DFT results

HfMn2Co2Zn (space group P-4m2), 2 + 2 superlattice; r2SCAN meta-GGA (remark: doubtful); atomic volume 14 Å^3/atom
PbSnSb2O4Cl2 (space group Amm2, orthorhombic); DFT-LDA (remark: doubtful: it includes the strain energy of another functional's geometry); formation energy -1.5 eV atom⁻¹
SrLaNO (space group R3m); LC-ωPBE; calculated bandgap 7.7 eV
Al4WCrTi4 (space group P4/m, tetragonal); PBEsol+DMFT; maximum long-time d-shell magnetic moment in the paramagnetic phase 3.863 μB; max. d-shell μ_inst 4.030 μB
Cu4Mg2CaSr (space group P4/mmm, tetragonal), 2/2 superlattice; GGA-PBEsol; D(E) averaged from about 0.4 eV below to about 0.4 eV above E_F 0.430 states/eV per atom
Cu2LuGdSi2 (space group P-3m1, trigonal), 1/1 superlattice; SOGGA; D(E) averaged from about 0.4 eV below to about 0.4 eV above E_F 0.420 states/eV per atom; electron spin polarization in an energy window around E_F 5.20 %; largest local magnetic moment (spin contribution) 6.826 μB
FeMnMo2V4 (space group Pmm2, orthorhombic); GGA-PBEsol; unit-cell edge length a 2.943 Å; cell parameter along the b axis 4.161 Å; c 8.319 Å; density 8.255 g/cm^3; mean NN distance 2.482 Å; average bond length from Mo to its 14 closest atoms 2.750 Å
wurtzite mercuric telluride; Stillinger-Weber (force field); C44 13.02 GPa; polycrystalline Poisson's ratio ν (Hill average) 0.347; longitudinal sound velocity v_l (polycrystalline) 2.759 km s⁻¹; aggregate shear-wave velocity V_S 1.336 km s⁻¹; Debye temperature Θ_D from the average sound velocity 138.4 K [experiment: HgTe (F-43m): Poisson's ratio 0.35 (290 K, Hill average from single-crystal stiffnesses), longitudinal speed of sound 2.76 km/s (298 K); HgTe (sphalerite, F-43m): Debye temperature 142 K (0 K)]
B2 ruthenium aluminide (space group Pm-3m, cubic); GGA-PBEsol; calculated bandgap 0.0 eV [experiment: band gap 0 eV (metallic, no gap)]
FeCu3Se4 (space group P-43m, cubic); HISS; calculated bandgap 0.0 eV
Al6N3P2As (space group Pm, monoclinic); GGA-PBEsol; formation energy -0.8 eV atom⁻¹
Sr3CaCu2Sb2 (space group P-4m2); GGA-PBEsol; calculated bandgap 0.2 eV
GaIr3Y2 (space group R-3m, rhombohedral); GGA-PBEsol; D(E) averaged from about 0.4 eV below to about 0.4 eV above E_F 0.641 states/eV per atom; isotropic shear modulus μ (Hill approximation) 69.57 GPa; Hill-averaged Young's modulus 184.8 GPa; C11 308.2 GPa; C12 110.5 GPa; C13 122.1 GPa
MnCoFe2Al8 (space group P4/mmm), 1 + 1 superlattice; HSE06 hybrid DFT; calculated bandgap 0.0 eV
hcp Ag (space group P63/mmc); r2SCAN meta-GGA; unit-cell edge length a 2.908 Å; c 4.735 Å; density 10.33 g/cm^3; mean NN distance 2.902 Å; average bond length from Ag to its 12 closest atoms 2.905 Å [experiment: a = 2.93, c = 4.79 Å (diffraction); Ag (phase not stated): density 10.5 g/cm³ (293 K, cubic)]
In2RhY (space group Cmcm, orthorhombic); GGA-PBEsol; formation energy -0.7 eV atom⁻¹
BiEr2Se (space group R-3m, rhombohedral); SevenNet-0 (machine-learned potential); atomic volume 27 Å^3/atom
Sc2SnS (space group R-3m); GGA-PBEsol; formation energy -1.4 eV atom⁻¹
Co4Mn2SiGe (space group P4/mmm, tetragonal), 1/1 superlattice; MACE-MPA-0 (machine-learned potential); formation energy -0.4 eV atom⁻¹
Cu2PtAg (space group P2/m, monoclinic), 3/3 superlattice; EAM (force field); atomic volume 14 Å^3/atom
L21 AlFeCo2; GGA-PBEsol; calculated bandgap 0.0 eV
FeMoTi6 (space group Pm-3, cubic); DFT-LDA (remark: doubtful: it includes the strain energy of another functional's geometry); formation energy 0.0 eV atom⁻¹
PrSCl (space group P4/nmm); WC; magnetic moment 0.7 μ_B/atom
Zn2C3 (space group C2/m); PET-OMat-S (machine-learned potential) (remark: doubtful); Debye temperature Θ_D from the average sound velocity 417.0 K